Calculated properties

- SrCu$_{5}$ (F$\bar{4}$3m, No. 216): MACE-MPA-0 (machine-learned potential) average volume per atom 16 Å³ per atom; vs experiment: SrCu5 (P6/mmm): volume 16.21 Å³/atom (diffraction)
- Cs2BiOF5 (I4mm): GGA-PBEsol average volume per atom 23 Å³ per atom